Formula & Symmetry & Case & Functional & Result & experimental value \\
\hline
Mg2SeS & I-42d & - & PBE & volumetric mass density 2.66 g/cm^3; signed distance to the hull of all other phases (positive above) 14 meV atom⁻¹; cohesive energy of the solid 3.51 eV per atom & - \\
Cs2SnI3Cl3 & R3m & - & r²SCAN & magnetic moment 0.0 μB/atom & - \\
Ag2NiO2 & P-3m1 & - & PBEsol & volume 12 Å^3/atom & Ag2NiO2 (R-3m): volume = 11.82 Å³/atom (diffraction) \\
Li2FeCrO4 & Pmm2 & - & r2SCAN+U & formation enthalpy -2.1 eV per atom & - \\
RaIBr & Pnma & - & HSE06 with spin-orbit coupling & calculated energy band gap 4.4 eV & - \\
LaCoSi & P4/nmm & - & r²SCAN & volumetric mass density 6.18 g/cm^3; signed distance to the hull of all other phases (positive above) -69 meV atom⁻¹; cohesive energy of the solid 5.08 eV per atom; total density of states (TDOS) at E_F 0.30 per eV per atom & - \\
TaNiSi & Pnma & no spin & r²SCAN & formation enthalpy -0.7 eV per atom & - \\
TaPtZn & P63/mmc & - & PBE & formation enthalpy -0.5 eV per atom & - \\
BaBeSiO4 & P63 & - & r²SCAN & calculated energy band gap 5.4 eV & - \\
KLiCa2F6 & Pmc21 & - & r²SCAN & volumetric mass density 2.38 g/cm^3; cohesive energy of the solid 4.87 eV per atom & - \\
Co3P & Cmcm & - & r²SCAN & volume 11 Å^3/atom & - \\
Eu2Bi2Te2S3 & P-3m1 & - & r2SCAN+D3 & magnetic moment 1.6 μB/atom & - \\
ZnSe2 & P-421m & - & r2SCAN+D4 & magnetic moment 0.0 μB/atom & - \\
KLiMnTe2 & I-4m2 & - & r²SCAN & volumetric mass density 3.98 g/cm^3; signed distance to the hull of all other phases (positive above) -10 meV atom⁻¹; cohesive energy of the solid 3.09 eV per atom & - \\
Li2ZnMnF6 & R-3 & - & r2SCAN+U & maximum local moment m_max 4.28 Bohr magnetons; magnetisation μ_0M 0.00 T; energy by which FM order is favored over the best competing order -1 meV per magnetic atom & - \\
K3Nb5O10 & Amm2 & - & PBEsol & magnetic moment 0.0 μB/atom & - \\